DFT results

Q: What does LDA give for RbLiS in P6̄m2?
A: The volume per atom is 23.2 A^3/atom.
Experimentally, RbLiS (P4/nmm) has a volume of 23.67 Å³/atom (diffraction).